{"formula": "As2BaMg2", "sg": "I4/mmm", "case": "on the lattice of BaMg2P2", "xc": "B1WC", "calculated Eg^dir [eV]": 1.707}
{"formula": "Cd2STe", "sg": "P-4m2", "case": "+3.6% uniaxial strain along [100]", "xc": "B3LYP", "calculated Eg^dir [eV]": 1.520}
{"formula": "pyrite-type RuS2", "sg": "Pa-3", "case": "at 6 GPa", "xc": "HSE06", "calculated Eg^dir [eV]": 2.182, "experiment": "RuS2 (Pa-3) at ambient pressure: smallest direct gap = 1.85 eV"}
{"formula": "La3N3O4Si2", "sg": "I-4m2", "xc": "HISS+SOC", "calculated Eg^dir [eV]": 3.502}
{"formula": "Pt4SiSn3Ti4", "sg": "Pmm2", "xc": "r2SCAN", "calculated Eg^dir [eV]": 0.986}
{"formula": "cubic Ca2Sn", "sg": "Fm-3m", "case": "-1% uniaxial strain along [001]", "xc": "HSE06", "calculated Eg^dir [eV]": 1.187, "experiment": "unstrained Ca2Sn (Pnma): band gap = 0.9 eV (298 K, from conductivity slope or optical absorption edge, not stated which)"}
{"formula": "Mg2Zn3CdS2Se4", "sg": "P1", "case": "-1.5% biaxial strain in the (100) plane", "xc": "r2SCAN+SOC", "calculated Eg^dir [eV]": 2.287}
{"formula": "FH3K2Mg", "sg": "Immm", "case": "+2% biaxial strain in the (001) plane, other dimensions held", "xc": "HSE06", "calculated Eg^dir [eV]": 4.966}
{"formula": "Mo3Se2Te4", "sg": "P3m1", "xc": "M05-2X", "calculated Eg^dir [eV]": 2.471}
{"formula": "Bi2CsRbSr2", "sg": "P4mm", "xc": "HSE06", "calculated Eg^dir [eV]": 1.292}
{"formula": "AsB4PSb2", "sg": "Amm2", "case": "-1.5% biaxial strain in the (010) plane", "xc": "LDA", "calculated Eg^dir [eV]": 0.615}
{"formula": "AlB2InP4", "sg": "Pmm2", "case": "at 5 GPa", "xc": "evGW0@PBEsol", "calculated Eg^dir [eV]": 1.038}
{"formula": "NaLaSe2", "sg": "R-3m", "xc": "HSE06@PBE", "calculated Eg^dir [eV]": 3.530}
{"formula": "MgPb3Se3Te", "sg": "R3m", "xc": "HSE06", "calculated Eg^dir [eV]": 2.129}
{"formula": "S5V2", "sg": "P21/m", "xc": "HSE06+D3(BJ)", "calculated Eg^dir [eV]": 0.505}
{"formula": "KLa2NbO6", "sg": "C2/m", "case": "+3% biaxial strain in the (010) plane, other dimensions held", "xc": "LDA", "calculated Eg^dir [eV]": 3.661}
{"formula": "AlAs4GaIn2", "sg": "R3m", "xc": "SCAN", "calculated Eg^dir [eV]": 0.232}
{"formula": "AlCaHfIr", "sg": "F-43m", "xc": "B3PW91", "calculated Eg^dir [eV]": 2.646, "median optical transition energy E_med [eV]": 3.756}
{"formula": "As2Mg2Sr", "sg": "I4/mmm", "xc": "HSE06", "calculated Eg^dir [eV]": 1.769, "median optical transition energy E_med [eV]": 4.433}
{"formula": "Al3As3In2P2", "sg": "Imm2", "xc": "vdW-DF-cx", "calculated Eg^dir [eV]": 1.204}
{"formula": "SrTe", "sg": "P63/mmc", "case": "-2.4% uniaxial strain along [11-20]", "xc": "GW (G₀W₀@r2SCAN)", "calculated Eg^dir [eV]": 3.355, "experiment": "unstrained SrTe (Fm-3m): smallest direct gap = 3.6 eV (optical spectroscopy)"}
{"formula": "HfZrPtSe6", "sg": "P3m1", "case": "+3.38% shear strain between [11-20] and [1-100]", "xc": "r2SCAN+D3(BJ)", "calculated Eg^dir [eV]": 0.920}
{"formula": "ZnO2", "sg": "Pa-3", "xc": "DD-r2SCANH", "calculated Eg^dir [eV]": 5.932}
{"formula": "SnSi7", "sg": "P-4m2", "xc": "HSE12", "calculated Eg^dir [eV]": 1.083}
{"formula": "Ca3PbS4", "sg": "P4/mmm", "case": "at 6 GPa", "xc": "DD-RSH-CAM", "calculated Eg^dir [eV]": 1.562}
{"formula": "AcBrS", "sg": "P4/nmm", "case": "+2.4% uniaxial strain along [001], other dimensions held", "xc": "r2SCAN", "calculated Eg^dir [eV]": 3.833}
{"formula": "Cd2HgS2Te", "sg": "I-4m2", "xc": "DD-PBE0", "calculated Eg^dir [eV]": 0.852}
{"formula": "CGe", "sg": "R-3m", "xc": "PBEsol+D3(BJ)", "calculated Eg^dir [eV]": 1.736}
{"formula": "Bi2Pb3S6", "sg": "R-3m", "case": "on the lattice of Pb3Bi2Se6", "xc": "SCAN+rVV10", "calculated Eg^dir [eV]": 0.906}
{"formula": "Cu2MgSe4Si", "sg": "Pmn21", "case": "+4.5% shear strain between [010] and [100]", "xc": "B3LYP", "calculated Eg^dir [eV]": 2.433}
{"formula": "Co4P4S3Se", "sg": "R3", "case": "+2.4% biaxial strain in the (10-10) plane", "xc": "GLLB-SC", "calculated Eg^dir [eV]": 1.576}
{"formula": "RhGaS", "sg": "Pmn21", "case": "-1% uniaxial strain along [010]", "xc": "HSE06", "calculated Eg^dir [eV]": 1.128, "energy relative to the unstrained structure [meV atom⁻¹]": 0.982, "σ_uniaxial (tensile > 0) [GPa]": -1.941}